First-principles data

Measurements on LaB6 (Pm-3m) find a volume of 10.26 Å³/atom (diffraction).
Q: What does vdW-DF3-opt2 give for LaB6 (space group Pm-3m)?
A: The average volume per atom is 10 Å³/atom.

Task: estimate the PBE0 result for MgAl<sub>2</sub>O<sub>4</sub> spinel.
Answer: highest phonon frequency as q → 0 including the nonanalytic term 861 cm⁻¹

Experiment gives BaGd2CuO5 (Pnma) a volume of 14.16 Å³/atom (diffraction).
Task: estimate the r2SCAN+D4 result for barium gadolinium copper oxide (BaGd<sub>2</sub>CuO<sub>5</sub>) (space group Pnma).
Answer: average volume per atom 14 Å³/atom

Experiment gives HgSO4 (Pmn21) a band gap of 4.13 eV (298 K, UV-Vis-NIR transmittance).
Task: estimate the r2SCAN+rVV10, corrected for spin-orbit coupling result for HgSO<sub>4</sub> (space group Pmn2<sub>1</sub>).
Answer: calculated band gap E<sub>g</sub> 1.9 eV

Task: estimate the r²SCAN result for BaGa<sub>2</sub>Si<sub>2</sub>O<sub>8</sub> (space group C2/c) (r2SCAN-D4 optimized structure) (remark: of the electrons alone, at long wavelengths).
Answer: index of refraction (n) 1.65 and refractive index anisotropy (Δn) 0.0171

As measured, NaH3Se2O6 (P21/c) has an optical gap of 4.9 eV (single crystal, 298 K, approximate value, optical absorption edge).
Q: What does G₀W₀@PBE give for NaH<sub>3</sub>Se<sub>2</sub>O<sub>6</sub> (space group P2<sub>1</sub>/c) (structure relaxed at the r²SCAN level)?
A: The calculated E<sub>g</sub>^dir is 7.20 eV.

As measured, LiCaAlF6 (P-31c) has a band gap of 12.65 eV (Li2ZrF6 type).
Q: What does MS2 give for lithium calcium aluminum fluoride (LiCaAlF<sub>6</sub>) (space group P-31c)?
A: The calculated band gap E<sub>g</sub> is 8.3 eV.

Experimentally, Tl2TeI6 (P21/c) has an optical gap of 1.47 eV (optical).
Q: What does G₀W₀@HSE06 give for Tl2TeI6 (space group P21/c) (on the r2SCAN+rVV10 structure)?
A: The calculated E<sub>g</sub>^dir is 2.68 eV.